Computed values

[HSE06] rhombohedral BFO, at 7.5 GPa: theoretical energy band gap = 3.23 eV
[rSCAN] SiGe (F-43m), keeping the SiSn lattice: theoretical energy band gap = 0.00 eV; vs experiment: Si0.5Ge0.5 (alloy, amorphous): optical gap = 1.43 eV (film, hydrogenated a-Si,Ge:H, about 50 at.% Ge, magnetron sputtered, Tauc plot)
[HSE06@PBE] Sn2S3Se (Ima2), -0.5% biaxial strain in the (001) plane: theoretical energy band gap = 1.48 eV
[PBE] HfZr3CN3 (R3m), +2.4% biaxial strain in the (0001) plane: theoretical energy band gap = 0.00 eV
[r2SCANh] vacancy-ordered double perovskite cesium hexachlorotellurate, at 3 GPa: theoretical energy band gap = 3.08 eV; vs experiment: Cs2TeCl6 (Fm-3m) at ambient pressure: optical gap = 2.51 eV (powder, optical absorption edge)
[PBEsol] HfNbO4 (P21/c): theoretical energy band gap = 0.00 eV
[WC] HfZrSn2O8 (C2/m): theoretical energy band gap = 1.80 eV
[GLLB-SC] K2AgAlCl6 (Fm-3m), (001) biaxial strain, ε = +1.6%: theoretical energy band gap = 4.30 eV